Computed values

| formula | symmetry | system | functional | remark | result | expt. |
|---|---|---|---|---|---|---|
| NbWSe4 | No. 8 | nanosheet, 1 monolayer | PBE+D3(BJ) | - | cleavage energy 0.63 J m-2 | - |
| InAlNSb | No. 156 | (11-20) slab, d_slab = 5.8 Å | DFT (r2SCAN) | - | ionisation energy 4.78 eV | - |
| In5GaP4As2 | No. 1 | neutral Va(As) (next to 4 In), 24-site supercell | B3LYP | doubtful | net spin magnetisation per cell 0.499 μ_B; maximum local spin moment 0.060 μ_B | - |
| HfWVC3 | No. 156 | (11-20) slab, d_slab = 9.4 Å | PET-OMAD-S (machine-learned potential) | - | surface energy 3.11 J m-2 | - |
| Ge3Si3N8 | R3 | C substituting for N (next to 3 Si), 1 in 16 | PW91 | - | net spin magnetisation per cell 1 μ_B; maximum local spin moment 0.627 μ_B | - |
| BiSbS3 | C2/m | - | PBE+D3(BJ) | - | heat of formation -0.42 eV/atom | - |
| In4Se3S | P3m1 | - | PBE+D3(BJ) | - | unit-cell parameter a 3.983 Å; c lattice constant 16.56 Å | - |
| CoAu | P4/mmm | - | LAK | doubtful: it includes the strain energy of another functional's geometry | ΔE_mix vs. Fm-3m Au and Fm-3m Co 242.5 meV per atom | - |
| W2GeSi | No. 187 | (11-20) slab, d_slab = 9.4 Å | DFT-PBE | doubtful: it includes the strain energy of another functional's geometry | surface energy 2.20 J m-2 | - |
| WTiO4 | No. 47 | - | LDA (VWN) | - | average DOS within approximately ±0.4 eV of the Fermi level 0.465 states/eV per atom | - |
| InGaSSe | No. 187 | neutral Va(S), 32-site supercell | PBE+D3(BJ) | - | mean radial displacement of the defect's first coordination shell (positive outward) -0.242 Å; maximum atomic displacement in the host lattice 0.243 Å | - |
| InGa2AlO6 | No. 8 | neutral Va(O) (next to 2 Al), 30-atom supercell, referenced to the pure elements | DFT-PBEsol | doubtful: it includes the strain energy of another functional's geometry | formation enthalpy 5.54 eV | - |
| Sb | - | thin film exposing the (0001) face, around 11 angstroms thick, outermost antimony swapped out for bismuth | DFT-PBEsol | - | calculated band gap 0.00 eV | - |
| CoCu | No. 12 | (100) slab, d_slab = 4.1 Å | DFT-PBE | - | vacuum work function 4.78 eV | - |
| TiZrNTe2 | - | Sb(Zr) in a sheet, substitution level 1/7 | r2SCAN+D3(BJ) | - | average DOS within approximately ±0.4 eV of the Fermi level 0.413 states/eV per atom | - |
| Pt4NiSi5 | No. 156 | - | DFT-PBE | - | average DOS within approximately ±0.4 eV of the Fermi level 0.368 states/eV per atom | - |
| CaMnSi | No. 129 | neutral Va(Ca), 24-atom supercell, referenced to the pure elements | DFT-PBE | - | formation enthalpy 2.41 eV | - |
| InSc2N3 | No. 156 | (11-20) slab, d_slab = 5.2 Å | DFT (LDA) | - | conduction band minimum below the vacuum level 3.37 eV | - |
| InGa2Al2Sb5 | Imm2 | - | PET-OMAD-S+D3(BJ) (machine-learned potential) | - | atomic volume 28.9 A^3/atom | - |
| CdZnTe2 | No. 156 | (11-20) slab, d_slab = 9.0 Å | hybrid DFT (HSE06) | - | calculated band gap 2.52 eV | - |
| TiPtSe2Te2 | No. 6 | neutral Va(Ti), 24-site supercell | r2SCAN+rVV10 | - | average DOS within approximately ±0.4 eV of the Fermi level 0.346 states/eV per atom | - |
| kesterite-type Cu2ZnSnS4 | - | neutral Va(Zn), 32-site supercell | DFT-PBE | doubtful | net spin magnetisation per cell 0.476 μ_B; maximum local spin moment 0.038 μ_B | - |
| HfZr2N3 | No. 139 | - | PET-OMat-S (machine-learned potential) | - | lowest zone-centre optic mode frequency (negative when imaginary) 134.2 cm-1 | - |
| In6Se5S | - | nanosheet | PW91 | doubtful | ionisation energy 6.12 eV | - |
| bcc Ta | - | (110) slab, d_slab = 18.6 Å | DFT-PBEsol | - | surface energy 2.60 J m-2 | Ta (Im-3m): mean surface energy 2.5 J/m² (solid at melting point) |
| Ta3CN2 | Imm2 | (010) surface, 13.5 Å film | DFT (r2SCAN) | - | average DOS within approximately ±0.2 eV of the Fermi level 0.329 states/eV per atom | - |
| orthorhombic GeS | No. 62 | nanosheet, 2-layer stack | rev-vdW-DF2 | - | ionisation energy 5.09 eV | GeS (orthorhombic (GeS-type, Pnma)): ionisation energy 5.7 eV (photoemission) |
| ThAg2 | No. 191 | (10-11) slab, d_slab = 10.3 Å | r2SCAN+D3(BJ) | - | average DOS within approximately ±0.2 eV of the Fermi level 0.774 states/eV per atom | - |
| CuPt-ordered InGaSb2 | - | (11-20) slab, d_slab = 8.9 Å | DFT-PBE | - | conduction band minimum below the vacuum level 3.86 eV | - |
| Ti2Ga | No. 194 | In(Ga), substitution level 1/12 | DFT (r2SCAN) | - | substitutional energy 1.00 eV | - |
| In8SbPAs6 | Cm | - | DFT-PBE | - | heat of formation -0.21 eV/atom | - |
| CdCo2Sb2P6O24 | R-3 | - | DFT-PBE | - | atomic volume 13.1 A^3/atom | - |